{"formula": "SnMoS3Se", "sg": "P3m1", "xc": "PET-OMat-S (machine-learned potential)", "remark": "doubtful: it includes the strain energy of another functional's geometry", "heat of formation [eV/atom]": -0.3}
{"formula": "Na3AuO2", "sg": "R-3c", "xc": "MACE-MPA-0+D3(BJ) (machine-learned potential)", "volume per atom [Å³/atom]": 16, "experimental value": "Na3AuO2 (P42/mnm): volume = 17.97 Å³/atom (diffraction)"}
{"formula": "RuCoAl2", "sg": "P4/mmm", "xc": "DFT (r2SCAN)", "remark": "without LO-TO splitting", "highest phonon wavenumber at q = 0 (without LO–TO splitting) [cm⁻¹]": 393}
{"formula": "MgZnSe2", "sg": "R3m", "case": "+1.5% biaxial strain in (0001), no Poisson relaxation", "xc": "DFT (LDA)", "energy relative to the unstrained structure [meV atom⁻¹]": 4.174, "avg. in-plane stress (+ = tension) [GPa]": 1.950}
{"formula": "MnAu2", "sg": "I4/mmm", "case": "(001) in-plane biaxial strain of +1.5%", "xc": "MACE-MPA-0 (machine-learned potential)", "energy relative to the unstrained structure [meV atom⁻¹]": 3.202, "avg. in-plane stress (+ = tension) [GPa]": 1.987}
{"formula": "face-centered cubic Pd", "xc": "DFT-PBEsol", "near-Fermi-level density of states (DOS, window half-width ≈ 0.2 eV) [states/eV per atom]": 2.122, "Fermi velocity averaged over the Fermi surface [10⁵ m/s]": 2.970}
{"formula": "BiSbTe2", "sg": "P3m1", "case": "-3.6% biaxial strain in (0001), no Poisson relaxation", "xc": "MACE-MPA-0+D3(BJ) (machine-learned potential)", "energy relative to the unstrained structure [meV atom⁻¹]": 25.13, "avg. in-plane stress (+ = tension) [GPa]": -3.636}
{"formula": "TiMoRu3Co3", "sg": "Pm", "xc": "DFT (LDA)", "near-Fermi-level density of states (DOS, window half-width ≈ 0.2 eV) [states/eV per atom]": 1.209}
{"formula": "HfNiGe2Si2", "sg": "F222", "xc": "MACE-MPA-0 (machine-learned potential)", "volume per atom [Å³/atom]": 15}
{"formula": "AlB3N4", "sg": "Imm2", "xc": "PBE+D3(BJ)", "remark": "doubtful", "hole conductivity effective mass (directional harmonic mean) [m₀]": 1.118}
{"formula": "FeCo4", "sg": "C2/m", "case": "+3% uniaxial deformation along [100], cell otherwise fixed", "xc": "DFT-PBEsol", "average nearest-neighbor distance [angstrom]": 2.440, "minimum first-shell distance around Fe [angstrom]": 2.468, "distance from Fe to its farthest first-shell neighbor [angstrom]": 2.536}
{"formula": "LaTi2BiO6", "sg": "R32", "xc": "DFT-PBE", "calculated band gap [eV]": 0.0}
{"formula": "KScSTe", "sg": "Pmm2", "xc": "revPBE", "heat of formation [eV/atom]": -1.4}
{"formula": "gamma-TiAl", "sg": "P4/mmm", "xc": "RPBE", "near-Fermi-level density of states (DOS, window half-width ≈ 0.2 eV) [states/eV per atom]": 0.905, "Fermi velocity averaged over the Fermi surface [10⁵ m/s]": 3.696}
{"formula": "Pb4SSeTe2", "sg": "C2/m", "xc": "DFT-PBEsol", "remark": "doubtful", "hole conductivity effective mass (directional harmonic mean) [m₀]": 0.106}
{"formula": "GaBSiO", "sg": "P3m1", "case": "pressure: 10 GPa", "xc": "MACE-MPA-0 (machine-learned potential)", "remark": "doubtful: it relaxed to a cell whose proportions differ from the given one's by over 8%", "volume per atom [Å³/atom]": 12}
{"formula": "GeSi2O6", "sg": "C222", "case": "+1.5% uniaxial strain along [001]", "xc": "PET-OMAD-S+D3(BJ) (machine-learned potential)", "energy relative to the unstrained structure [meV atom⁻¹]": 0.753, "σ_uniaxial (tensile > 0) [GPa]": 1.123}
{"formula": "RuAl", "sg": "P213", "xc": "DFT (LDA)", "theoretical density [g/cm^3]": 7.890, "average nearest-neighbor distance [angstrom]": 2.434, "a-axis lattice constant [angstrom]": 4.759, "average distance from the Al site to its 13 nearest neighbors [angstrom]": 2.731, "experimental value": "RuAl (CsCl type (B2), Pm-3m): density = 7.87 g/cm³ (theoretical density)"}
{"formula": "ZrTi3O8", "sg": "Pm", "case": "-2% axial strain in the [100] direction", "xc": "AM05", "calculated lowest direct bandgap [eV]": 3.160}
{"formula": "Ag2CdMg", "sg": "P4/mmm", "xc": "DFT-PBE", "volume per atom [Å³/atom]": 19, "experimental value": "Ag2CdMg (Fm-3m): volume = 18.29 Å³/atom (diffraction)"}
{"formula": "Fe7Pt8Ni", "sg": "Cmmm", "xc": "EAM (force field)", "bulk modulus B_0 [GPa]": 213}
{"formula": "MnTe", "sg": "Fm-3m", "case": "(111) in-plane biaxial strain of +1%", "xc": "RPBE", "remark": "not the ground state", "volume per atom [Å³/atom]": 26, "experimental value": "unstrained MnTe (P63/mmc): volume = 25.25 Å³/atom (diffraction)"}
{"formula": "InGaP2", "sg": "P3m1", "case": "(0001) in-plane biaxial strain of +4.5%", "xc": "DFT-PBE", "remark": "without LO-TO splitting", "highest phonon wavenumber at q = 0 (without LO–TO splitting) [cm⁻¹]": 338, "experimental value": "unstrained InGaP2 (alloy, F-43m): highest zone-centre phonon = 372 cm⁻¹ (infrared transmission)"}
{"formula": "cubic Hf3N4", "sg": "I-43d", "case": "+2% biaxial strain in (111), no Poisson relaxation", "xc": "DFT-PBE", "effective mass of electrons [m₀]": 0.41}
{"formula": "Ba2LaCu3O6", "sg": "P4/mmm", "case": "on the lattice of Ba2LaAg3O6", "xc": "DFT-PBEsol", "remark": "doubtful", "near-Fermi-level density of states (DOS, window half-width ≈ 0.4 eV) [states/eV per atom]": 0.327, "spin polarization near E_F [%]": -31.11}
{"formula": "MgAuGa", "sg": "P-62m", "case": "(11-20) in-plane biaxial strain of +2%", "xc": "DFT (r2SCAN)", "a-axis lattice constant [angstrom]": 7.442, "lattice parameter c [angstrom]": 3.453, "theoretical density [g/cm^3]": 8.908, "average nearest-neighbor distance [angstrom]": 2.711, "minimum first-shell distance around Mg [angstrom]": 2.788, "distance from Mg to its farthest first-shell neighbor [angstrom]": 3.453, "experimental value": "unstrained MgAuGa (P-62m): a = 7.368, c = 3.374 Å (296 K, X-ray diffraction)"}
{"formula": "Ge2In2O5", "sg": "P-3m1", "xc": "r²SCAN+rVV10", "volume per atom [Å³/atom]": 13}
{"formula": "CoNiCu2", "sg": "Pmm2", "case": "+1.5% uniaxial deformation along [001], cell otherwise fixed", "xc": "DFT (LDA)", "near-Fermi-level density of states (DOS, window half-width ≈ 0.2 eV) [states/eV per atom]": 1.120, "Fermi velocity averaged over the Fermi surface [10⁵ m/s]": 2.379, "spin polarization near E_F [%]": -64.59, "maximum local spin moment [μB]": 1.661}
{"formula": "Sn6S", "sg": "P-31c", "case": "(0001) in-plane biaxial strain of -0.5%", "xc": "rev-vdW-DF2", "volume per atom [Å³/atom]": 26}
{"formula": "VHfZrNbO8", "sg": "I-4", "case": "pressure: 3 GPa", "xc": "DFT-PBEsol", "maximum local spin moment [μB]": 1.332}
{"formula": "TiSeTe", "case": "ultrathin sheet, fixed HfSeTe cell", "xc": "DFT (LDA)", "remark": "doubtful", "electron work function [eV]": 5.1}
{"formula": "ZB GaAs", "case": "+2% uniaxial deformation along [111], cell otherwise fixed", "xc": "DFT-PBE", "energy relative to the unstrained structure [meV atom⁻¹]": 3.628, "σ_uniaxial (tensile > 0) [GPa]": 2.386}